DFT results

ScBi2AlO6 (space group #146) by PBE => density 7.628 g/cm³, mean distance to the nearest neighbour 2.036 Å, lattice constant a 5.604 Å, lattice constant c 14.07 Å, mean distance from the Al site to its 6 nearest neighbours 1.955 Å
tetragonal zirconia by PBEsol => density 6.152 g/cm³, mean distance to the nearest neighbour 2.074 Å, lattice constant a 3.584 Å, mean distance from the Zr site to its 4 nearest neighbours 2.074 Å; vs measured: density 6.1 g/cm³ (tetragonal, theoretical density), a = 5.11 Å (tetragonal, face-centred fluorite-type cell)
RbBiO2 (space group C2/c) by PBE => density 5.914 g/cm³, mean distance to the nearest neighbour 2.297 Å, lattice constant a 8.208 Å, lattice constant b 8.871 Å, lattice constant c 6.094 Å, β of the conventional cell 124.3 °; vs measured: a = 8.062, b = 8.389, c = 5.981 Å (single crystal, single-crystal diffraction, on the paper's own axes)
In2AlAs3 (space group #119) by PBEsol => density 5.063 g/cm³, mean distance to the nearest neighbour 2.553 Å, lattice constant a 4.207 Å, lattice constant c 17.84 Å, mean distance from the As site to its 4 nearest neighbours 2.578 Å